First-principles data

Formula; Space group; System; Functional; Result; experiment
orthorhombic Mo₃NbW₂; Cmm2, orthorhombic; (010) in-plane biaxial strain of +3%, no out-of-plane cell relaxation; DFT (r2SCAN); "average DOS within approximately ±0.2 eV of the Fermi level 0.486 states/eV per atom; E_strained − E_unstrained 50.71 meV atom⁻¹; mean in-plane stress σ∥ (positive = tensile) 15.90 GPa"; -
cubic Cs₂I₆LiSb; Fm3̄m, cubic; ε_biax = +1.5% in the (001) plane; HSE06@PBE; calculated band gap 2.20 eV; -
Ga2AlP3; I-4m2; -0.8% biaxial strain in the (001) plane; GFN1-xTB (tight binding); "E_strained − E_unstrained 0.945 meV atom⁻¹; mean in-plane stress σ∥ (positive = tensile) -0.853 GPa"; -
orthorhombic AlB₂N₃; Cmc2₁, orthorhombic; ε_biax = -1.6% in the (010) plane; DFT (r2SCAN); "E_strained − E_unstrained 7.244 meV atom⁻¹; mean in-plane stress σ∥ (positive = tensile) -9.708 GPa"; -
delta-AuSn; P6₃/mmc, hexagonal; ε = +2% along [112̄0], all other strain components zero; DFT (r2SCAN); "mean distance to the closest neighbouring atom 2.849 angstrom; shortest Au–X distance (X in the first shell) 2.800 angstrom; distance from gold to the furthest atom in its first coordination sphere 2.904 angstrom"; -
hexagonal Sn; P6₃/mmc, hexagonal; -; DFT-PBEsol; mean atomic volume 34.6 Å³ per atom; Sn (I41/amd): volume 27.05 Å³/atom (diffraction)
chalcopyrite AgGaS2; I-42d; +1% biaxial strain in the (001) plane; PW91; calculated band gap 1.21 eV; unstrained AgGaS2 (chalcopyrite, I-42d): band gap 2.7 eV (298 K)
tetragonal ordered Ga₀.₇₅Al₀.₂₅As; I4̄2m, tetragonal; ε = +3% along [100], all other strain components zero; MACE-MPA-0 (machine-learned potential); "E_strained − E_unstrained 5.872 meV atom⁻¹; uniaxial stress (tension positive) 2.556 GPa"; -
tetragonal AlLa₂MnO₆; P4/mmm, tetragonal; -; DFT-PBEsol; "average DOS within approximately ±0.2 eV of the Fermi level 0.199 states/eV per atom; spin polarization ratio near the Fermi energy -44.58 %"; -
HgZnS2; P3m1; -3% biaxial strain in the (0001) plane; DFT (LDA); "E_strained − E_unstrained 14.17 meV atom⁻¹; mean in-plane stress σ∥ (positive = tensile) -3.484 GPa"; -
S₂Ta; -; 2D form; SevenNet-l3i5 (machine-learned potential); formation energy -1.06 eV per atom; -
tetragonal LiO₂P; P4mm, tetragonal; -; HSE06@PBE; calculated smallest direct gap 2.800 eV; -